L12 HfPt3 (Pm-3m), -2.25% biaxial strain in the (001) plane / SevenNet-0 (machine-learned potential) / volume: 16.2 Å3/atom [measured: unstrained HfPt3 (P63/mmc): volume 15.83 Å³/atom (diffraction)]
Ni3Zn3Si (R-3m) / DFT-HSE06 / B0: 143 GPa
L12 NbIr3, pressurized to 2 GPa / DFT (LDA) / density of states within about 0.2 eV of the Fermi energy: 0.403 states/eV per atom / ⟨vF⟩: 6.038 10⁵ m/s
ScCoFeGe2 (I-4m2) / DFT-HSE06 / computed band-gap energy: 0.00 eV